Computed values

α-SnO was studied in PBE+D3(BJ), where its volume equals 17.5 Å³/atom. Experiment gives it a volume of 17.48 Å³/atom (diffraction).
HfSe (space group P-6m2) was studied in PBEsol, where its volume equals 18.7 Å³/atom.
HfPtSe4 (space group P2/m) was studied in optB88-vdW, where its volume equals 24.0 Å³/atom.
Within PBEsol, In4Al2B2Sb3As5 (space group Amm2) is found to have a volume of 25.3 Å³/atom.
Within LDA, ordered Ta0.5Nb0.5Te4 (space group P422) is found to have a volume of 28.1 Å³/atom.
rock-salt HfN was studied in r2SCAN, where its volume equals 11.5 Å³/atom. Measurements on it find a volume of 11.53 Å³/atom (diffraction).
Ti2TaPd3Ge3 (space group Amm2) was studied in PBEsol, where its volume equals 15.3 Å³/atom.
Within PBE, Al3GaSb2As2 (space group Fmm2) is found to have a volume of 26.8 Å³/atom.